Simulation summary

Within DFT-PBE, trigonal CeZrRe3Ru(0001) in P-3m1, trigonal is found to have a surface energy of 1.7 J/m2.
Within r²SCAN+rVV10, cubic Pd3TlH(221) in Pm-3m, cubic is found to have a surface energy of 1.5 J/m2.
Within DFT-r2SCAN, orthorhombic potassium orthomolybdate in Pnma, orthorhombic is found to have a volume of 19 Å³/atom. In the lab, K2MoO4 (C2/m) shows a volume of 18.21 Å³/atom (diffraction).
Within r²SCAN+rVV10, tetragonal cadmium silicon diphosphide in I-42d, tetragonal is found to have a density of 3.99 g/cm³, an energy above competing phases of -121 meV/atom and a cohesive energy of 3.59 eV/atom. Experimentally, CdSiP2 (I-42d) has a density of 4 g/cm³ (chalcopyrite).
trigonal Li3GdSi2 in P-3m1, trigonal was studied in DFT-r2SCAN, where its energy of formation equals -0.3 eV/atom.
Within r²SCAN+rVV10, Sr2RuSi in P4/nmm is found to have a volume of 32 Å³/atom.
tetragonal ThRhSb2(101) in P4/nmm, tetragonal was studied in PET-MAD, on structures that it relaxed and DFT didn't (remark: on (101), nearest to Rh and Sb), where its barrier to splitting gaseous N2 by a learned potential, which relaxed the structures equals 0.81 eV, its barrier to splitting adsorbed N2 by a learned potential, which relaxed the structures equals 1.47 eV and its transition-state energy for splitting N2 by a learned potential, which relaxed the structures equals 0.81 eV.
B-ditantalum pentoxide(11-1) was studied in DFT-r2SCAN, where its surface energy equals 1.1 J/m2.